HSE06 gives columbite-type CaNb₂O₆ a κ_lat (a axis, 300 K, HSE06 BTE) of 2.93 W m⁻¹ K⁻¹, a κ_lat along the b axis at 300 K from the phonon Boltzmann equation in HSE06 of 2.86 W m⁻¹ K⁻¹, a c-axis lattice thermal conductivity at 300 K from the Boltzmann transport equation with HSE06 of 5.58 W m⁻¹ K⁻¹, a cutoff MFP giving half of the total lattice thermal conductivity at 300 K by the BTE with the HSE06 hybrid functional of 18.4 nm, an isotopically pure mean κ_L at 300 K (HSE06, BTE) of 3.83 W m⁻¹ K⁻¹ and a τ_4ph⁻¹/τ_tot⁻¹ for heat-carrying phonons at T = 300 K (HSE06, Boltzmann equation) of 6.6 %.
As measured, ScBO3 (R-3c) has a thermal conductivity of 23 W/(m K) (along c, 300 K, absolute steady-state longitudinal heat flow). HSE06 gives calcite-type ScBO3 (R-3c) a κ_lat (a axis, 300 K, HSE06 BTE) of 18.77 W m⁻¹ K⁻¹, a κ_lat along the b axis at 300 K from the phonon Boltzmann equation in HSE06 of 18.77 W m⁻¹ K⁻¹, a c-axis lattice thermal conductivity at 300 K from the Boltzmann transport equation with HSE06 of 17.74 W m⁻¹ K⁻¹, a cutoff MFP giving half of the total lattice thermal conductivity at 300 K by the BTE with the HSE06 hybrid functional of 32.0 nm, an isotopically pure mean κ_L at 300 K (HSE06, BTE) of 18.63 W m⁻¹ K⁻¹ and a τ_4ph⁻¹/τ_tot⁻¹ for heat-carrying phonons at T = 300 K (HSE06, Boltzmann equation) of 4.8 %.
HSE06 predicts that ilmenite-type ZnTiO3 (R-3) has a κ_lat (a axis, 300 K, HSE06 BTE) of 5.99 W m⁻¹ K⁻¹, a κ_lat along the b axis at 300 K from the phonon Boltzmann equation in HSE06 of 5.99 W m⁻¹ K⁻¹, a c-axis lattice thermal conductivity at 300 K from the Boltzmann transport equation with HSE06 of 4.62 W m⁻¹ K⁻¹, a cutoff MFP giving half of the total lattice thermal conductivity at 300 K by the BTE with the HSE06 hybrid functional of 29.0 nm, an isotopically pure mean κ_L at 300 K (HSE06, BTE) of 5.58 W m⁻¹ K⁻¹ and a τ_4ph⁻¹/τ_tot⁻¹ for heat-carrying phonons at T = 300 K (HSE06, Boltzmann equation) of 14.4 %.
HSE06 predicts that alpha-SrAl₂O₄ has a κ_lat (a axis, 300 K, HSE06 BTE) of 2.70 W m⁻¹ K⁻¹, a κ_lat along the b axis at 300 K from the phonon Boltzmann equation in HSE06 of 2.36 W m⁻¹ K⁻¹, a c-axis lattice thermal conductivity at 300 K from the Boltzmann transport equation with HSE06 of 2.73 W m⁻¹ K⁻¹, a cutoff MFP giving half of the total lattice thermal conductivity at 300 K by the BTE with the HSE06 hybrid functional of 28.8 nm, an isotopically pure mean κ_L at 300 K (HSE06, BTE) of 2.60 W m⁻¹ K⁻¹ and a τ_4ph⁻¹/τ_tot⁻¹ for heat-carrying phonons at T = 300 K (HSE06, Boltzmann equation) of 8.9 %.